Computed values

When Cu4FeV (Cmmm) is calculated with DFT-LDA, the theoretical E_gap is 0.0 eV.
We ran DFT (PBEsol) on GdKTe4 (P4/nbm) and found that its cell volume per atom is 33 A^3/atom. When it is measured, the volume is 33.85 Å³/atom (diffraction).